Na2Ge2Se5 (Pna21): theory against experiment

### Volume
| source | value | notes |
|---|---|---|
| measured | 26.54 Å³/atom | 293 K, diffraction |
| r2SCAN+rVV10 | 26.32 Å³/atom | calculated |